r2SCAN meta-GGA gives SnSi$_3$ in R3m, #160 (-0.8% (0001) biaxial strain) a calculated E$_g$ of 0.26 eV. DFT (PBEsol) gives Si$_3$C$_2$Ge in Imm2, #44 a heat of formation of 0.09 eV/atom. SG4 predicts that WP$_2$ in C2/m, #12 (under uniaxial strain of -1.5% in the [100] direction) has a V/N of 14.2 Å^3/atom. Experiment gives unstrained WP2 (C2/m) a volume of 14.60 Å³/atom (diffraction). PET-MAD-S 1.6 (machine-learned potential) predicts that WZr$_4$HfN$_6$ in P3m1, #156 has a V/N of 11.6 Å^3/atom. PET-OMat-S (machine-learned potential) predicts that VZr$_3$Ta$_2$N$_6$ in P$\bar{6}$m2, #187 has a minimum optical phonon frequency ω$_{min}$ at the Γ point (imaginary modes negative) of 48.72 cm^-1. HSE06 hybrid DFT gives HgMgSe$_2$ in P3m1, #156 a calculated min. direct gap of 0.976 eV. WC predicts that ScInN2 in P-4m2 has a harmonic mean of the directional hole effective masses of 1.111 m₀. DFT-LDA predicts that V$_2$HfBaO$_8$ in P$\bar{3}$m1, #164 has an effective mass of electrons of 1.06 m₀. r2SCAN+rVV10 gives Mg4IrNiIn2 in P-6m2 a density of electronic states g(E) within roughly 0.2 eV on either side of the Fermi level of 0.529 states/eV per atom. r2SCAN meta-GGA gives AlInBaGe$_2$ in P3m1, #156 a V/N of 26.8 Å^3/atom. HSE06 hybrid DFT gives Ta2CrIr in P4/mmm a minimum optical phonon frequency ω$_{min}$ at the Γ point (imaginary modes negative) of 112.1 cm^-1. DFT-LDA predicts that TaKF$_6$ in Fm$\bar{3}$m, #225 (remark: without LO-TO splitting) has a highest Γ-point phonon frequency of 709 cm^-1. HSE06 hybrid DFT gives SrMgAuSi2 in I-4m2 (remark: without LO-TO splitting) a highest Γ-point phonon frequency of 417 cm^-1. SCAN+rVV10 gives γ-GaSe in R3m, #160 (sheared by +1.5% between the [11$\bar{2}$0] and [1$\bar{1}$00] axes) a strain energy of 0.716 meV atom⁻¹ and a σ$_{shear}$ of 0.646 GPa. rVV10 gives AuF in I4/mmm, #139 a V/N of 16.4 Å^3/atom. r2SCAN meta-GGA predicts that CdMgS$_2$ in R3m, #160 has a V/N of 24.0 Å^3/atom.